Calculated properties

Crystal & Space group & System & experimental value & Method & Remark & Result \\
\hline
PdNiSrSi & P-3m1, No. 164 & - & - & DFT (LDA) & doubtful: it includes the strain energy of another functional's geometry & formation energy -0.6 eV per atom \\
Cd2Zn2SSeTe2 & No. 38 & under biaxial strain of -2.4% in the (001) plane & - & HSE06@PBE & - & theoretical smallest direct gap 1.258 eV \\
HgPb$_4$S$_4$Te & I4/m, No. 87 & - & - & DFT (r2SCAN) & - & volume 27 Å³ per atom \\
Li2Ti7Nb6O30 & P3 & -1.5% uniaxial strain along [1-100] & - & DFT-PBEsol & doubtful & mean electron effective mass 2.01 electron masses \\
Al$_5$Ni$_4$Co & P3m1, No. 156 & at 4 gigapascals & - & DFT-PBEsol & - & volume 12 Å³ per atom \\
AgBC$_4$PN$_3$ & R3m, No. 160 & +1.2% axial strain in the [11-20] direction & - & DFT (r2SCAN) & - & theoretical band gap 4.0 eV \\
titanium nickelide austenite & - & - & - & DFT (LDA) & doubtful & energy relative to the P4/nmm structure -36.69 meV/atom \\
MgYAu2 & P4/mmm & - & - & hybrid DFT (HSE06) & - & lowest optical phonon at the zone centre (negative if imaginary) 60.94 cm⁻¹ \\
ZrNiAs & Cmcm & +1.6% biaxial strain in the (001) plane, other dimensions held & - & TASK & - & density of states within about 0.2 eV of the Fermi level 0.725 states/eV per atom \\
MgCd3O4 & Pmmm & +3% biaxial strain in the (001) plane, other dimensions held & - & MN15-L & - & theoretical smallest direct gap 0.393 eV \\
HfSrBaS$_4$ & P2$_1$/m, No. 11 & - & - & hybrid DFT (HSE06) & - & volume 29 Å³ per atom \\
AlAgY & P6$_3$/mmc, No. 194 & - & - & BEEF-vdW & - & volume 22 Å³ per atom \\
B20-type manganese monogermanide & - & - & saturation moment per atom 1 μB (cubic B20 (FeSi type), ceramic, high-field magnetisation) & DFT (LDA) & - & net magnetic moment 0.9 μB per atom \\
C$_6$H$_4$S$_4$ & P2$_1$/c, No. 14 & at 3 gigapascals & - & rVV10 & without LO-TO splitting & highest zone-center phonon frequency 3162 cm⁻¹ \\
TiTa$_2$Sr$_3$O$_9$ & P-3m1, No. 164 & under uniaxial strain of -2.4% in the [11-20] direction, other dimensions fixed & - & r2SCAN+D3(BJ) & - & density of states within about 0.4 eV of the Fermi level 0.217 states/eV per atom; energy relative to the unstrained cell 7.659 meV/atom; uniaxial stress, positive in tension -8.331 GPa \\
GaSc$_4$C$_2$Sb & P-6m2, No. 187 & - & - & hybrid DFT (HSE06) & - & volume 18 Å³ per atom \\
Ag$_6$Au$_2$Mn & P-1, No. 2 & - & - & WC & - & net magnetic moment 0.5 μB per atom \\
V$_2$ErK$_3$O$_8$ & P-3m1, No. 164 & - & volume 16.26 Å³/atom (293 K, diffraction) & DFT-PBEsol & - & volume 16 Å³ per atom \\
MnV$_5$Si$_2$ & P-4m2, No. 115 & - & - & mBEEF & - & theoretical band gap 0.0 eV \\
PtMn & P4/mmm & - & - & DFT-PBEsol & - & mean distance to the nearest neighbour 2.678 Å \\
YH$_3$ (yttrium(III) hydride) & Pmmn, No. 59 & - & YH3 (P-3c1): volume 9.57 Å³/atom (diffraction) & SevenNet-l3i5 (machine-learned potential) & - & volume 9 Å³ per atom \\
FeMnNbSc & P4$_2$/mmc, No. 131 & biaxial ε$_∥$ = +4.5%, (001) plane & - & PET-OMat-S (machine-learned potential) & - & energy relative to the unstrained cell 46.23 meV/atom; mean in-plane stress, positive in tension 9.612 GPa \\
K2PbSnGeSe4 & Cm & - & - & DFT (r2SCAN) & - & volume 30 Å³ per atom \\
CdPbSSe & R3m & on the lattice of MgPbSSe & - & MS2 & - & theoretical band gap 0.6 eV \\
ZnCa$_3$O & Pm-3m, No. 221 & biaxial ε$_∥$ = -2%, (110) plane & - & DFT (LDA) & - & volume 20 Å³ per atom \\
ordered Cd$_{0.5}$Mg$_{0.5}$S & Cmc2$_1$, No. 36 & - & - & DFT-PBEsol & - & theoretical band gap 1.2 eV \\
CS$_2$ (carbon bisulfide) & Cmce, No. 64 & - & - & vdW-DF3-opt2 & - & theoretical smallest direct gap 3.198 eV \\
Ga$_2$Hf$_3$ & P4/mbm, No. 127 & - & - & DFT (r2SCAN) & - & theoretical band gap 0.0 eV \\
In$_3$Al$_4$AsBi$_6$ & R3m, No. 160 & - & - & PET-OMAD-S (machine-learned potential) & - & bulk modulus 42 GPa \\
CsHg2GaTe4 & I222 & - & - & DFT (r2SCAN) & - & theoretical smallest direct gap 1.520 eV \\
BaSCl & C2/m, No. 12 & - & - & DFT-PBEsol & doubtful & hole mass (harmonic mean over directions) 2.430 m_e \\
AlTi$_3$Cu$_3$Co & C222, No. 21 & - & - & DFT-PBEsol & - & spin polarisation near the Fermi level 5.47 %; largest spin moment on one atom 0.507 μB \\